evGW0@r2SCAN run on Sb2AsS2 (C2/m), Zn substituting for S (3-fold site), 25% Zn finished: calculated max. energy gap near EF = 0.672 eV, calculated HOMO-LUMO gap = 0.672 eV
B3LYP run on MgHgZn2Se4 (I-42m), copper-for-zinc substitution (CuZn), 1 in 8 finished: calculated max. energy gap near EF = 1.310 eV, calculated HOMO-LUMO gap = 0.000 eV
DFT-HSE06 run on Pt4S3Se5, bismuth-for-platinum substitution (BiPt) (site 4 of 4) in a sheet, 12.5% Bi (remark: doubtful: a hybrid seldom loses a moment, so this one has probably kept a false state from its start) finished: calculated max. energy gap near EF = 0.737 eV, calculated HOMO-LUMO gap = 0.000 eV, total magnetization of the cell = 0.000 μB, largest single-site spin moment (m_max) = 0.000 μB
r2SCAN+D3(BJ) run on Ga3Al2B3P8 (P222) finished: calculated max. energy gap near EF = 1.038 eV, calculated HOMO-LUMO gap = 1.038 eV
DFT-HSE06 run on Cu2CdGeS2Se2 (C2) finished: calculated max. energy gap near EF = 1.281 eV, calculated HOMO-LUMO gap = 1.281 eV
DFT-HSE06 run on InGaAs2 (I-42m), Sn substituting for In (site 1 of 2), 1 in 8 finished: calculated max. energy gap near EF = 0.497 eV, calculated HOMO-LUMO gap = 0.000 eV [lab value: undoped Ga0.5In0.5As (alloy, F-43m): band gap 0.75 eV]
DFT-r2SCAN run on Li2ZnSnS4 (Pc) finished: calculated max. energy gap near EF = 2.729 eV, calculated HOMO-LUMO gap = 2.729 eV [lab value: band gap 2.87 eV (powder, diffuse reflectance)]
DFT-HSE06 run on HfV2O7 (Pa-3), Ag substituting for V, 1 in 8 finished: calculated max. energy gap near EF = 2.498 eV, calculated HOMO-LUMO gap = 2.498 eV, total magnetization of the cell = 2 μB, largest single-site spin moment (m_max) = 0.857 μB
r2SCAN50 run on CsH5P2O8 (P-1), neutral oxygen vacancy (VO) (site 8 of 8), 32-atom cell finished: calculated max. energy gap near EF = 10.97 eV, calculated HOMO-LUMO gap = 10.97 eV
DFT-HSE06 run on lithium manganese(III) oxide (LiMnO2) (Fddd), magnesium-for-lithium substitution (MgLi), 1 in 8 finished: calculated max. energy gap near EF = 2.039 eV, calculated HOMO-LUMO gap = 2.039 eV, total magnetization of the cell = 1 μB, largest single-site spin moment (m_max) = 4.316 μB
DFT-HSE06 run on KSrBr3 (R-3), selenium-for-bromine substitution (SeBr), 16.7% Se finished: calculated max. energy gap near EF = 2.841 eV, calculated HOMO-LUMO gap = 1.861 eV, total magnetization of the cell = 1 μB
DFT (LDA) run on orthorhombic calcium titanate, bismuth-for-calcium substitution (BiCa), 12.5% Bi finished: calculated max. energy gap near EF = 2.175 eV, calculated HOMO-LUMO gap = 0.000 eV [lab value: undoped CaTiO3 (Pnma): band gap 3.5 eV (approximate value)]
DFT-HSE06 run on Pb2ZrTiO6 (Pmm2), F substituting for O (next to 2 Ti), 8.33% F finished: calculated max. energy gap near EF = 1.710 eV, calculated HOMO-LUMO gap = 1.353 eV, total magnetization of the cell = 1 μB, largest single-site spin moment (m_max) = 0.862 μB
r2SCAN+D3(BJ) run on Hf3TiO8 (Pm), nitrogen-for-oxygen substitution (NO) (site 4 of 8), 1 in 32 finished: calculated max. energy gap near EF = 1.346 eV, calculated HOMO-LUMO gap = 1.346 eV
HISS run on Cu3TeS3F (R3m) finished: calculated max. energy gap near EF = 2.188 eV, calculated HOMO-LUMO gap = 2.188 eV
HSE12s run on HgIn2Se2Te2 (C2), Pb substituting for In (site 1 of 2), 1 in 10 (remark: doubtful) finished: calculated max. energy gap near EF = 0.467 eV, total magnetization of the cell = 1 μB
DFT-HSE06 run on Sc3AlO6 (C2/m), neutral oxygen vacancy (VO) (3-fold site), 40-atom cell finished: calculated max. energy gap near EF = 3.495 eV, calculated HOMO-LUMO gap = 1.531 eV
DFT-HSE06 run on Al4PSb3 (R3m), neutral Sb-on-P antisite, 32-atom cell finished: calculated max. energy gap near EF = 0.990 eV, calculated HOMO-LUMO gap = 0.990 eV
r2SCAN+rVV10 run on manganese carbonate (MnCO3) (P2/c), tin-for-carbon substitution (SnC), 1 in 6 (remark: not the ground state) finished: calculated max. energy gap near EF = 1.579 eV, calculated HOMO-LUMO gap = 1.579 eV
evGW0@r2SCAN run on 4H-silicon carbide finished: calculated max. energy gap near EF = 3.266 eV, calculated HOMO-LUMO gap = 3.266 eV [lab value: band gap 3.26 eV (4H, indirect)]
DFT (LDA) run on Mg3Zn3S4Se2 (Cm), neutral sulfur vacancy (VS) (site 2 of 4), 36-atom cell finished: calculated max. energy gap near EF = 1.344 eV, calculated HOMO-LUMO gap = 1.344 eV
GW (G0W0@r2SCAN) run on SrAg2Te2 (I4/mmm) finished: calculated max. energy gap near EF = 1.019 eV, calculated HOMO-LUMO gap = 1.019 eV
RS-DDH run on chalcopyrite zinc germanium arsenide (I-42d), tantalum-for-germanium substitution (TaGe), 10% Ta finished: calculated max. energy gap near EF = 0.555 eV, calculated HOMO-LUMO gap = 0.555 eV, total magnetization of the cell = 1 μB, largest single-site spin moment (m_max) = 0.506 μB [lab value: undoped ZnGeAs2 (I-42d): band gap 1.15 eV]
HISS run on Na2MnSiSe4 (P-4), neutral antisite manganese on the sodium sublattice (MnNa) (site 3 of 3), 32-atom cell finished: calculated max. energy gap near EF = 2.857 eV, calculated HOMO-LUMO gap = 0.258 eV, total magnetization of the cell = 4 μB, largest single-site spin moment (m_max) = 4.580 μB
DFT-HSE06 run on Pb8S3SeTe4 (R-3m), cadmium-for-lead substitution (CdPb) (next to 2 S, 1 Se and 3 Te), 1 in 16 finished: calculated max. energy gap near EF = 1.005 eV, calculated HOMO-LUMO gap = 1.005 eV
DFT-HSE06 run on Mg2PN3 (Cmc21), manganese-for-magnesium substitution (MnMg), 1 in 16 finished: calculated max. energy gap near EF = 4.356 eV, calculated HOMO-LUMO gap = 4.356 eV, total magnetization of the cell = 5 μB, largest single-site spin moment (m_max) = 4.224 μB [lab value: undoped Mg2PN3 (Cmc21): band gap 5.0 eV (powder, diffuse reflectance)]
HSE06+D3(BJ) run on Hf3S5Te (P31m), neutral antisite sulfur on the tellurium sublattice (STe), 54-atom cell finished: calculated max. energy gap near EF = 1.558 eV, calculated HOMO-LUMO gap = 1.558 eV
HSEsol run on lutetium pyrosilicate (Lu2Si2O7) (P41212), neutral oxygen vacancy (VO) (site 2 of 4), 44-atom cell finished: calculated max. energy gap near EF = 3.960 eV, calculated HOMO-LUMO gap = 3.960 eV [lab value: undoped Lu2Si2O7 (C2/m): optical gap 7.15 eV (10 K, exciton peak in synchrotron VUV luminescence excitation)]
HSE06+D3(BJ) run on Pt2S2SeTe (P21/m), Cl substituting for S (site 1 of 2), 1 in 8 finished: calculated max. energy gap near EF = 0.318 eV, calculated HOMO-LUMO gap = 0.000 eV
SCAN run on Cd9Se3Te5S (P31m), middle pair finished: calculated max. energy gap near EF = 0.630 eV, calculated HOMO-LUMO gap = 0.630 eV
revPBE0 run on Sc2GaAl5N8 (Cm) finished: calculated max. energy gap near EF = 5.514 eV, calculated HOMO-LUMO gap = 5.514 eV
HSE06+D3(BJ) run on MgSnZn2O4 (Pmm2), neutral oxygen vacancy (VO) (next to 1 Mg, 1 Sn and 2 Zn), 32-atom cell finished: calculated max. energy gap near EF = 1.833 eV, calculated HOMO-LUMO gap = 1.833 eV